compound	space group	system	functional	result	experiment
CaBi2SiO6	No. 146	-	SCAN	hole mass (harmonic mean over directions) 1.966 m_e	-
Y3ZnGa2	I4/mmm	+3% biaxial strain in the (001) plane	LDA	density of states within about 0.4 eV of the Fermi level 0.665 states/eV per atom	-
LiO2Br	P42/ncm	-2.4% biaxial strain in the (001) plane	SCAN	theoretical band gap 1.8 eV	-
B1 yttrium(III) nitride	-	-	r²SCAN	theoretical smallest direct gap 1.004 eV	smallest direct gap 1.45 eV (powder, optical absorption edge)